{"compound": "SnSTe", "space_group": "C2", "system": "point defect Sn_Te× (site 2 of 2), 24-site supercell, all Δμ = 0 relative to the elemental phases", "method": "PET-OMAD-S (machine-learned potential)", "defect formation energy [eV]": -0.06}
{"compound": "Pt2NiCuAl6", "space_group": "Cm", "system": "point defect Zn_Pt (next to 8 Al, 2 Cu and 1 Pt), 1-in-6 replacement", "method": "r2SCAN", "lattice constant a [Å]": 12.35, "lattice constant b [Å]": 4.165, "lattice constant c [Å]": 7.225, "mean distance from the doped site to its 11 nearest neighbours [Å]": 2.671, "change in volume per atom [%]": 0.033}
{"compound": "LaCu2Sb2", "space_group": "Cmme", "system": "point defect Pb_Sb (4-fold site), 1-in-12 replacement", "method": "PBEsol", "density of states within about 0.4 eV of the Fermi level [states/eV per atom]": 0.300}
{"compound": "Co4InO8", "space_group": "F-43m", "method": "HSE06", "largest spin moment on one atom [μB]": 0.133}
{"compound": "CaCuP2", "space_group": "Cmcm", "method": "LDA", "density of states within about 0.2 eV of the Fermi level [states/eV per atom]": 0.260}
{"compound": "ScIn7N8", "space_group": "C2/m", "system": "point defect C_N (site 1 of 4), 1-in-16 replacement", "method": "HSE06", "remark": "doubtful", "net spin moment of the cell [μB]": 0.999}
{"compound": "Zr4NbN4(100)", "space_group": "I4/m", "system": "thickness t = 14.1 Å", "method": "HSEsol", "work function [eV]": 2.50}
{"compound": "In2TiF6", "space_group": "C2/m", "method": "r2SCAN", "remark": "doubtful: it relaxed to a cell whose proportions differ from the given one's by over 8%", "bulk modulus [GPa]": 12}
{"compound": "Ti5NbIr6", "space_group": "Immm", "method": "r2SCAN", "lattice constant a [Å]": 4.186, "lattice constant b [Å]": 7.019, "lattice constant c [Å]": 12.24, "density [g/cm³]": 13.72, "mean distance to the nearest neighbour [Å]": 2.626, "shortest distance between two atoms [Å]": 2.580}
{"compound": "A15 Nb3Te", "system": "point defect Ga_Nb, 1-in-24 replacement", "method": "OFR2", "density of states within about 0.4 eV of the Fermi level [states/eV per atom]": 0.590}
{"compound": "CoAg2Al2", "space_group": "I4mm", "method": "r2SCAN", "lattice constant a [Å]": 3.008, "lattice constant c [Å]": 16.39}
{"compound": "SrLa2Ag(110)", "space_group": "P4mm", "system": "thickness t = 5.3 Å", "method": "HSE06", "density of states within about 0.2 eV of the Fermi level [states/eV per atom]": 0.746}
{"compound": "Cd2ZnSeTe2(100)", "space_group": "Cmc21", "system": "thickness t = 13.2 Å", "method": "sX-LDA", "ionization potential [eV]": 6.05}
{"compound": "In2Al2P3As", "space_group": "Cmm2", "method": "r2SCAN", "lattice constant a [Å]": 8.084, "lattice constant b [Å]": 8.120, "lattice constant c [Å]": 5.744}
{"compound": "WMoS4", "space_group": "P-6m2", "system": "point defect S_W×, 24 atoms per supercell", "lab value": "undoped WMoS4 (alloy, P63/mmc): band gap = 1.4 eV (photoluminescence at ambient conditions)", "method": "HISS+SOC", "remark": "doubtful", "computed widest gap near the Fermi level [eV]": 0.514, "computed gap between filled and empty levels [eV]": 0.514}
{"compound": "Nb2Te3(010)", "space_group": "P21/m", "system": "thickness t = 8.9 Å", "method": "PET-OMat-S (machine-learned potential)", "surface energy [J/m²]": 0.66}
{"compound": "Co2Zr3Si4", "space_group": "C2/m", "system": "point defect Mo_Zr (13-fold site), 1-in-9 replacement", "method": "vdW-DF2", "substitution energy [eV]": 1.51}
{"compound": "Ba3Sr5Mg", "space_group": "Imm2", "method": "PBEsol", "volume [Å³ per atom]": 49.7}
{"compound": "thortveitite (Sc2Si2O7)", "system": "point defect Ru_Si, 1-in-8 replacement", "method": "mBEEF", "remark": "doubtful: it includes the strain energy of another functional's geometry", "substitution energy [eV]": 7.26}
{"compound": "CoAgAl2(100)", "space_group": "I-4m2", "system": "thickness t = 9.1 Å", "method": "LDA", "remark": "doubtful", "density of states within about 0.2 eV of the Fermi level [states/eV per atom]": 0.644}
{"compound": "zinc-blende AlSb", "system": "point defect Na_Al, 1-in-16 replacement", "method": "r2SCAN", "lattice constant a [Å]": 6.213, "mean distance from the doped site to its 4 nearest neighbours [Å]": 2.921, "change in volume per atom [%]": 1.747}
{"compound": "Ru2Co3Ni", "space_group": "P3m1", "method": "HSEsol", "computed band gap [eV]": 0.00}
{"compound": "Fe6GaGe", "space_group": "P4/mmm", "system": "Pb substituting for Ge, 1 in 4", "method": "PET-OMat-S (machine-learned potential)", "substitution energy [eV]": 2.40}
{"compound": "Y5TiN6(010)", "space_group": "C2/m", "system": "thickness t = 10.1 Å", "method": "LDA", "work function [eV]": 2.75}
{"compound": "In3GaAs2Sb2", "space_group": "Fmm2", "method": "PBEsol", "energy of formation [eV per atom]": -0.13}
{"compound": "NbMoW12Al2", "space_group": "C2/m", "method": "PBEsol", "volume [Å³ per atom]": 15.6}
{"compound": "Hg2Zn4S5Se", "space_group": "P3m1", "method": "r2SCAN", "lattice constant a [Å]": 3.943, "lattice constant c [Å]": 19.71}
{"compound": "VPt7(100)", "space_group": "I4/mmm", "system": "thickness t = 5.8 Å", "method": "r2SCAN", "surface energy [J/m²]": 2.22}
{"compound": "Ti7Fe5Co", "space_group": "Cm", "method": "EAM (force field)", "shear modulus (Hill average) [GPa]": 57.40, "Young's modulus (Hill average) [GPa]": 152.3, "highest zone-centre vibration of the computed cell [cm⁻¹]": 385.1, "energy of mixing from Ti7Co6 and Ti7Fe6 in the R-3m structure [meV/atom]": -1.650, "Poisson's ratio (Hill average)": 0.327, "longitudinal speed of sound in a polycrystal [km/s]": 6.109}
{"compound": "AuAlS2(010)", "space_group": "P2/c", "system": "thickness t = 10.6 Å", "method": "HSE06", "ionization potential [eV]": 5.90}
{"compound": "SrNiSi3(100)", "space_group": "I4mm", "system": "thickness t = 10.4 Å", "method": "PBEsol", "work function [eV]": 3.77}
{"compound": "W2HfTiSi2Ge6", "space_group": "C2", "method": "r2SCAN", "computed band gap [eV]": 0.00}